PbSnGePAs (space group P1) | HSE | cell volume per atom: 26.7 A^3/atom
MgCd2HgS4 (space group I-42m), -0.8% uniaxial strain along [100] | GGA-PBEsol | cell volume per atom: 24.3 A^3/atom
MgCu2In2S5 (space group P1) | PET-OMAD-S (machine-learned potential) | cell volume per atom: 21.1 A^3/atom
Ge2 Nb3 Si1 V3 (space group P-62m) | CHGNet 0.3.0 (machine-learned potential) | cell volume per atom: 15.4 A^3/atom
As1 C2 Sn1 Ta4 (space group P-6m2), +1.6% biaxial strain in the (0001) plane | HSE12s | cell volume per atom: 15.0 A^3/atom
F6 Mg2 Sn1 (space group P-62m), +1% uniaxial strain along [0001] | PET-OMat-S (machine-learned potential) | cell volume per atom: 14.3 A^3/atom
Ba2Zn7Cd (space group P-4m2) | GGA-PBEsol | cell volume per atom: 21.9 A^3/atom
C3 Nb1 Si2 (space group P3m1), at 6 GPa | MACE-MPA-0 (machine-learned potential) | cell volume per atom: 11.4 A^3/atom
BaTiS4 (space group C2/c), -1% biaxial strain in the (100) plane | GGA-PBEsol | cell volume per atom: 26.4 A^3/atom
Ni1 Sb1 Sn1 (space group R-3m) | GGA-PBEsol | cell volume per atom: 20.5 A^3/atom
B2 CuTi (space group Pm-3m) | LDA | cell volume per atom: 13.6 A^3/atom; vs experiment: CuTi (P4/mmm): volume 14.08 Å³/atom (diffraction)
minium (trilead tetraoxide), -1.2% uniaxial strain along [110] | GGA-PBEsol | cell volume per atom: 18.4 A^3/atom; vs experiment: unstrained Pb3O4 (P42/mbc): volume 18.20 Å³/atom (293 K, diffraction)
Br1 Cl1 I1 Y1 (space group P-1), +1% uniaxial strain along [010] | r2SCAN+D3(BJ) | cell volume per atom: 30.5 A^3/atom
C<sub>18</sub>H<sub>10</sub>Cl<sub>2</sub>O<sub>2</sub>S<sub>2</sub> (space group P-1), -0.75% uniaxial strain along [100] | HSE06+D3 | cell volume per atom: 11.4 A^3/atom; vs experiment: unstrained C18H10Cl2O2S2 (P-1): volume 11.20 Å³/atom (130 K, diffraction)
As1 H1 Sr1 (space group R3m), +1.5% biaxial strain in the (0001) plane | GGA-PBEsol | cell volume per atom: 21.8 A^3/atom
Mo4 Ta3 (space group R3m) | PET-OMat-S (machine-learned potential) | cell volume per atom: 16.7 A^3/atom
Au1 Ce4 In2 Pt3 (space group Amm2) | MS1 | cell volume per atom: 22.7 A^3/atom
Cu2 Se2 Si1 Te2 Zn1 (space group Fmm2), at 8 GPa | optPBE-vdW | cell volume per atom: 22.3 A^3/atom
C8 Hf3 Sc5 (space group R-3m) | GGA-PBEsol | cell volume per atom: 12.3 A^3/atom
La2Pd4Pt2Al (space group C2/m), +1.2% uniaxial strain along [001] | GGA-PBEsol | cell volume per atom: 18.6 A^3/atom
K2 Li2 P2 Sr1 (space group R-3m), -3% biaxial strain in the (0001) plane | GGA-PBEsol | cell volume per atom: 28.8 A^3/atom
Cd2 In1 Sc3 (space group P4/mmm) | BEEF-vdW | cell volume per atom: 22.6 A^3/atom
C<sub>2</sub>H<sub>6</sub>Hg (space group P2<sub>1</sub>/c) | rVV10 | cell volume per atom: 10.6 A^3/atom
LaAgO (space group P4/nmm) | mBEEF | cell volume per atom: 21.5 A^3/atom
Mg4HgS4Te (space group Cm) | GGA-PBEsol | cell volume per atom: 24.7 A^3/atom
Mo2Co3 (space group R-3m) | r²SCAN | cell volume per atom: 13.1 A^3/atom
Fe1 Ga1 O4 (space group I4<sub>1</sub>md), +0.8% biaxial strain in the (001) plane | GGA-PBEsol | cell volume per atom: 9.5 A^3/atom
Cd1 Ga4 P4 S1 (space group R3m), -0.75% biaxial strain in the (10-10) plane | HSE | cell volume per atom: 21.0 A^3/atom
Ba1 Ir1 Rh1 Sn2 (space group I-4m2), +1.2% biaxial strain in the (100) plane | GGA-PBEsol | cell volume per atom: 23.7 A^3/atom
zinc-blende GaN (space group F-43m), +1.6% uniaxial strain along [110] | r²SCAN | cell volume per atom: 11.5 A^3/atom; vs experiment: unstrained GaN (P63mc): volume 11.52 Å³/atom (diffraction)
cobalt monosilicide (CoSi) (space group C2/m) | r²SCAN | cell volume per atom: 11.5 A^3/atom
Hf5 Se4 (space group I4/m) | r2SCAN+SOC | cell volume per atom: 21.1 A^3/atom